{"compound": "Ga₄Al₂SeS₅", "space_group": "Cm", "method": "PET-MAD-S 1.6+D3(BJ) (machine-learned potential)", "ΔE_f [eV atom⁻¹]": -0.88}
{"compound": "MnGa₂Se₄ (manganese selenogallate)", "space_group": "I4̄", "system": "point defect Ge_Ga (site 2 of 2), Ge doping level: 25%", "method": "PBEsol+U", "remark": "doubtful: the moment doesn't fit the electron count, so bands are partly filled on this k-mesh", "total magnetization of the cell [Bohr magnetons]": 9.662, "largest atomic spin magnetic moment [Bohr magnetons]": 4.499}
{"compound": "Co2AgCu", "space_group": "I4/mmm", "system": "Au substituting for Cu, 1 in 9", "method": "vdW-DF-cx", "electronic density of states near the Fermi level (within about 0.4 eV) [states/eV per atom]": 1.159, "spin polarization around the Fermi energy [%]": -74.07, "total magnetization of the cell [Bohr magnetons]": 30.2, "largest atomic spin magnetic moment [Bohr magnetons]": 1.686}
{"compound": "AgSc₂Si₂", "space_group": "P4/mbm", "system": "point defect Er_Sc, substituted fraction x = 1/12", "method": "DFT (PBEsol)", "electronic density of states near the Fermi level (within about 0.4 eV) [states/eV per atom]": 0.654, "spin polarization around the Fermi energy [%]": -24.23, "total magnetization of the cell [Bohr magnetons]": 2.629, "largest atomic spin magnetic moment [Bohr magnetons]": 2.602}
{"compound": "In₃P₂Sb", "space_group": "Cm", "system": "point defect Zn_In (site 6 of 6), substituted fraction x = 1/18", "method": "HSE06 hybrid DFT", "remark": "doubtful", "substitutional energy [eV]": 0.36}
{"compound": "Ni₃PdPtFe₅", "space_group": "P4mm", "method": "PET-OMat-S (machine-learned potential)", "remark": "without LO-TO splitting", "highest Γ-point phonon frequency [1/cm]": 269}
{"compound": "Bi₆AuPd", "space_group": "R3̄", "method": "r2SCAN meta-GGA", "electronic density of states near the Fermi level (within about 0.2 eV) [states/eV per atom]": 0.510}
{"compound": "RuYPO", "space_group": "P4/nmm", "system": "point defect V_O[0], simulation box of 32 atoms", "method": "r2SCAN meta-GGA", "average displacement of first-nearest-neighbor atoms away from the defect site [Å]": 0.219, "greatest distance moved by any host atom [Å]": 0.225}
{"compound": "TiWSiGe₃", "space_group": "C2", "method": "MGGAC", "electronic density of states near the Fermi level (within about 0.2 eV) [states/eV per atom]": 0.307}
{"compound": "WLuO₄Cl", "space_group": "P1̄", "system": "point defect Te_Cl, substituted fraction x = 1/4", "method": "HISS", "remark": "doubtful", "computed maximum bandgap in the neighbourhood of the Fermi energy [eV]": 2.157}
{"compound": "IrTi₄Zr", "space_group": "C2/m", "system": "(010) face, 9.0 Å slab", "method": "DFT (PBEsol)", "electronic density of states near the Fermi level (within about 0.2 eV) [states/eV per atom]": 1.401}
{"compound": "Ca₂SnO₄ (dicalcium stannate)", "space_group": "Pbam", "experimental value": "volume = 13.02 Å³/atom (diffraction)", "method": "rigid-ion Morse (force field)", "average volume per atom [Å³ per atom]": 13.2}
{"compound": "Au2SnBi", "space_group": "Pmmn", "system": "(100) surface, 6.6 Å film", "method": "r2SCAN meta-GGA", "electronic density of states near the Fermi level (within about 0.2 eV) [states/eV per atom]": 0.505}
{"compound": "SbAsN2O2", "space_group": "P1", "method": "vdW-DF2", "electron effective mass m* [m_0]": 0.51}
{"compound": "AgIn6Au5Sn3", "space_group": "P1", "system": "Ga substituting for In (site 1 of 6), 1 in 12", "method": "mBEEF", "electronic density of states near the Fermi level (within about 0.4 eV) [states/eV per atom]": 0.325}
{"compound": "SnB4O7", "space_group": "Pmn21", "system": "Ga substituting for B (site 1 of 2), 1 in 16", "method": "WC", "remark": "doubtful: it includes the strain energy of another functional's geometry", "substitutional energy [eV]": 3.10}
{"compound": "SrGe₂As₂", "space_group": "R3̄m", "system": "atomically thin sheet, number of layers: 1", "method": "r²SCAN+rVV10", "average nearest-neighbor distance [Å]": 2.697, "vertical height h between the lowest and highest atoms [Å]": 6.732, "lattice parameter a [Å]": 3.931}
{"compound": "Rh₂YAs₂", "space_group": "P4/nmm", "system": "(100) face, 8.3 Å slab", "method": "MS1", "WF [eV]": 4.10}
{"compound": "NbMo₂TiSe₈", "space_group": "Pmm2", "system": "point defect Ti_Mo[0] (site 2 of 2), relative to the pure elements, supercell of 24 atoms", "method": "rVV10", "energy of formation [eV]": -0.77}
{"compound": "Ni₄CoFeS₈", "space_group": "I4̄m2", "system": "point defect V_S[0] (next to 1 Fe and 3 Ni), relative to the pure elements, supercell of 28 atoms", "method": "MS-B86bl", "remark": "doubtful: it includes the strain energy of another functional's geometry", "energy of formation [eV]": 1.06}
{"compound": "AgYSe₂", "space_group": "P4̄2₁m", "method": "rSCAN", "remark": "doubtful: it includes the strain energy of another functional's geometry", "ΔE_f [eV atom⁻¹]": -1.44}
{"compound": "Co5Ni3Cu2", "space_group": "Pm", "system": "neutral Ni vacancy (next to 4 Co, 2 Cu and 6 Ni), 40-atom cell", "method": "r2SCAN meta-GGA", "remark": "doubtful", "total magnetization of the cell [Bohr magnetons]": 45.03}
{"compound": "AgMgSr", "space_group": "P4/nmm", "system": "(100) face, 11.3 Å slab", "method": "DFT (PBEsol)", "specific surface energy [J/m^2]": 0.68}
{"compound": "CrCa₃N₃", "space_group": "Cmcm", "system": "(001) face, 10.0 Å slab", "method": "r2SCAN meta-GGA", "specific surface energy [J/m^2]": 0.84}